DFT results

- Sr2SnO4 in Cmce, W substituting for Sr, 1 in 8: DFT-HSE06 theoretical largest spacing between adjacent energy levels near the Fermi level 2.335 eV, theoretical E_LUMO − E_HOMO 2.335 eV [experiment: undoped Sr2SnO4 (Cmce): optical gap 4.6 eV (roughly, at an unstated temperature, by optical absorption)]
- Ti4NiAgAl6 in Imm2, No. 44: DFT-HSE06 DOS within ~0.4 eV of E_F 0.467 states/eV per atom
- KAgReBr5Cl in P1, No. 1: DFT-r2SCAN (remark: doubtful) direction-averaged hole mass m_h (harmonic mean) 3.001 m_0
- ZrNbMn2 in Fm-3m, No. 225: PBEsol+DMFT largest long-lived d-shell local moment in the paramagnetic state 0.362 Bohr magnetons, maximum instantaneous local moment of a d shell 1.943 Bohr magnetons, quasiparticle mass enhancement factor m*/m_b 1.422
- Pd7AuIn4 in Cm, No. 8, far pair: DFT-r2SCAN (remark: doubtful: the reference from which the result counts may be unsound) pair binding energy (negative = bound) 0.098 eV
- ScAgGe in P-6m2, No. 187, (11-20) slab, 8.6 Å film: vdW-DF-cx vacuum work function 3.9 eV
- Sc2CrF8 in C2/m, No. 12, (110) slab, 5.1 Å film: r²SCAN+SOC CBM depth below vacuum 4.1 eV
- BaSr2Pb2Nb4O15 in P3m1, No. 156: mBEEF (remark: doubtful: it includes the strain energy of another functional's geometry) excess enthalpy over a mechanical mixture of P3m1 Ba3Pb2Nb4O15 and P3m1 Sr3Pb2Nb4O15 -4.313 meV per atom